| Formula | Symmetry | Case | Theory | K$_0$ [GPa] | measured |
|---|---|---|---|---|---|
| Bi1 Sb1 Se2 Te1 | R3m | - | DFT-LDA | 47 | Bi1 Sb1 Se2 Te1 (alloy, R-3m): bulk modulus = 46.5 GPa (high-pressure X-ray diffraction) |
| As3 B1 In2 | P3m1 | - | DFT (PBE) | 58 | - |
| C3 Ge1 Pb4 | P$\bar{4}$m2 | - | PET-OMAD-S (machine-learned potential) | 69 | - |
| Mo1 Pb2 | P6$_2$22 | - | r2SCAN meta-GGA | 99 | - |
| Al1 B1 Ga4 N6 | P3m1 | - | PET-MAD-S 1.6 (machine-learned potential) | 207 | - |
| rocksalt lanthanum arsenide | Fm$\bar{3}$m | - | DFT (PBEsol) | 71 | bulk modulus = 92 GPa |
| Cu4 Ni1 | R$\bar{3}$m | - | PET-OMat-S (machine-learned potential) | 155 | - |
| PtTe2 | P-3m1 | - | optB88-vdW | 48 | - |
| zincblende Si$_{0.5}$Ge$_{0.5}$ | F$\bar{4}$3m | at a pressure of 4 GPa | DFT (PBEsol) | 99 | - |
| Mo1 O6 Sr2 Ti1 | P4/mmm | - | CHGNet 0.3.0 (machine-learned potential) | 144 | - |
| WO3 | Pm-3m | - | PET-OMat-S (machine-learned potential) | 220 | WO3 (P21/c): bulk modulus = 27 GPa |
| NaCl-type tin antimonide | - | - | r2SCAN meta-GGA | 58 | - |
| bcc tantalum | - | - | SCAN | 212 | bulk modulus = 190 GPa (adiabatic) |
| Ba1 Nb1 O3 | P6$_3$/mmc | - | SevenNet-l3i5 (machine-learned potential) | 112 | - |
| Mg3 S1 Se1 Te1 | P3m1 | - | PET-OMat-S (machine-learned potential) | 42 | - |
| ordered BiSbS$_{1.5}$Te$_{1.5}$ | R3m | - | PBE+D3(BJ) | 40 | - |
| In3AlGa2As6 | P31m | - | PET-OMat-S (machine-learned potential) | 51 | - |
| ordered Sn$_{0.2}$Si$_{0.8}$C | R3m | - | DFT (PBE) | 185 | - |
| ordered Mg$_{0.25}$Cd$_{0.25}$Zn$_{0.5}$O | P3m1 | - | SevenNet-l3i5 (machine-learned potential) | 114 | - |
| ordered In$_{0.8}$Ga$_{0.2}$Sb$_{0.4}$As$_{0.6}$ | R3m | - | PET-MAD-S 1.6 (machine-learned potential) | 50 | - |
| Na | Im-3m | - | DFT (PBEsol) | 8 | bulk modulus = 6.4 GPa (298 K) |
| TaN (tantalum nitride) | P6$_3$/mmc | - | DFT-LDA | 384 | TaN (phase not stated): bulk modulus = 288 GPa |
| C49 hafnium disilicide | - | - | MACE-MPA-0 (machine-learned potential) | 153 | - |
| ordered Sr$_{0.5}$Ca$_{0.5}$O | R$\bar{3}$m | - | DFT-LDA | 115 | - |
| YScN2 | I41/amd | - | DFT (PBE) | 175 | - |
| Al1 B2 Hf2 | Cmmm | - | SevenNet-l3i5 (machine-learned potential) | 190 | - |
| ordered Sc$_{0.875}$Ga$_{0.125}$N | P$\bar{6}$m2 | - | PET-OMAD-S (machine-learned potential) | 165 | - |
| Ti3Mo3C2P4 | P-3m1 | - | DFT (PBEsol) | 214 | - |
| ordered Ga$_{0.5}$Al$_{0.5}$P$_{0.5}$Sb$_{0.5}$ | I$\bar{4}$m2 | - | PET-OMAD-S (machine-learned potential) | 63 | - |
| Ge5 Si6 Sn1 | Cm | - | GFN1-xTB (tight binding) | 76 | - |
| Nb | Im-3m | - | DFT-LDA | 191 | bulk modulus = 170.2 GPa (300 K) |
| Ge3 S2 Se1 | P$\bar{3}$m1 | - | AM05 | 65 | - |